SnZrHfS6 [P3m1, trigonal]; HSE06@PBE; calculated direct band gap 2.510 eV
Pb11Bi [Pmm2], +1.6% uniaxial strain along [001]; SCAN (remark: doubtful); electronic density of states near the Fermi level (within about 0.4 eV) 0.455 states/eV per atom
Cd3ZnSe4 [R-3m]; PET-OMat-S (machine-learned potential) (remark: without LO-TO splitting); ω_max(Γ) 159 cm-1
cubic ZrBaO3; GGA-PBE (remark: without LO-TO splitting); ω_max(Γ) 469 cm-1; vs measured: highest zone-centre phonon = 516 cm⁻¹ (cubic perovskite, single crystal, infrared reflectivity with Kramers-Kronig analysis)
GeSi9 [I-4m2], -0.8% uniaxial strain along [100]; GFN1-xTB (tight binding); hole effective mass mh* harmonically averaged over directions 0.286 m_e; strain energy Es 0.541 meV/atom; uniaxial stress (tension positive) -0.983 GPa
Fe2CaS4 [I4_1/amd, tetragonal], at 9 GPa; GGA-PBE; (V − V0)/V0 -15.54 %
GaInAu2O4 [C2/m, monoclinic], -1% [001] uniaxial strain; rVV10+SOC; calculated VBM–CBM gap 0.0 eV
Mn2Ti3Pb5O15 [Pmm2, orthorhombic]; r²SCAN; maximum site-projected spin moment 2.890 μ_B